DFT results

Ba3La (P-6m2, hexagonal), lattice fixed to that of Ba3Sr / HISS / calculated E_g 0.00 eV
CoNi5 (P4/mmm, tetragonal), uniaxial strain ε = +1.6% along [110] / MACE-MPA-0 (machine-learned potential) / lowest zone-center optical phonon frequency (negative if imaginary) 107.8 cm^-1
MgY2HfO6 (R-3) / r2SCAN-L / cell volume per atom 12.4 Å^3/atom
WTi2C3 (Cm, monoclinic) / r2SCAN+SOC / enthalpy of formation -0.25 eV per atom
CuPd2Al4 (Cmmm, orthorhombic) / WC / average DOS within approximately ±0.2 eV of the Fermi level 0.275 states/eV per atom
LaCo2Al (R-3m), on the lattice of LaPd2Al / PBEsol / lowest zone-center optical phonon frequency (negative if imaginary) 71.15 cm^-1
SrAgSn (Imm2, orthorhombic) / PET-OMAD-S (machine-learned potential) / G_H 26.67 GPa / VRH Young's modulus 67.12 GPa / Poisson's ratio (Voigt–Reuss–Hill average) 0.258 / polycrystalline longitudinal sound velocity 3.509 km s⁻¹ / v_t (polycrystal) 2.003 km s⁻¹ / Debye characteristic temperature from elastic data 223.2 K
TaRh2Ni (P4/mmm, tetragonal) / HSE06 (remark: doubtful: it includes the strain energy of another functional's geometry) / enthalpy of formation -0.62 eV per atom
Li2RhIn (F-43m, cubic), lattice fixed to that of Li2AgIn / HSE06 / average DOS within approximately ±0.2 eV of the Fermi level 0.342 states/eV per atom / average band velocity magnitude at E_F 8.103 10⁵ m/s
Y2Fe2CSi2 (C2/m, monoclinic), at 6 GPa / r2SCAN / calculated E_g 0.00 eV [experiment: Y2Fe2CSi2 (C2/m) at ambient pressure: band gap 0 eV (a metal, no gap)]
strontium zinc oxide (Pnma, orthorhombic) / r2SCAN+D4 (remark: doubtful: it includes the strain energy of another functional's geometry) / enthalpy of formation -2.36 eV per atom
ordered CdS0.2Se0.6Te0.2 (R3m, rhombohedral), uniaxial strain ε = +1.2% along [11-20] / r2SCAN (remark: without LO-TO splitting) / top zone-centre optical mode 274 cm^-1
RbSnInCl6 (P312, trigonal) / r2SCAN / enthalpy of formation -1.51 eV per atom
CaCdVO4 (Cm, monoclinic) / r2SCAN / lowest zone-center optical phonon frequency (negative if imaginary) -86.50 cm^-1
BSe (Fmm2) / HSE06+D3(BJ) / calculated minimum vertical band gap 3.990 eV
TiRu6P4 (P-6m2) / PBEsol / average DOS within approximately ±0.4 eV of the Fermi level 0.434 states/eV per atom / G_H 92.65 GPa / VRH Young's modulus 249.6 GPa / c11 412.8 GPa / c12 222.5 GPa / c13 198.7 GPa